Calculated properties

## BeCl₂ (P-3m1, trigonal)
vdW-DF3-opt2 results
volume: 17 Å³/atom
experiment: BeCl2 (Ibam): volume = 22.58 Å³/atom (diffraction)

## LuMnFe₂ (R3m, rhombohedral)
DFT-r2SCAN results
volume: 15 Å³/atom

## NaCo(CO₃)₂ (R3, rhombohedral)
DFT-r2SCAN results
volume: 10 Å³/atom

## KBa₃Sn₃Cl₁₃ (R3, rhombohedral)
DFT-r2SCAN results
volume: 33 Å³/atom

## Cs₃Sb₂Cl₉ (R3m, rhombohedral)
r2SCAN+rVV10 results
volume: 31 Å³/atom
experiment: Cs3Sb2Cl9 (P321): volume = 33.68 Å³/atom (diffraction)

## ReOsIr₂ (Cmcm, orthorhombic), no spin
DFT-PBE results
volume: 14 Å³/atom

## CsAgHfTe₃ (P2₁/m, monoclinic)
r2SCAN+rVV10 results
volume: 34 Å³/atom

## RbTaCl₆ (C2/c, monoclinic)
r2SCAN+rVV10 results
volume: 27 Å³/atom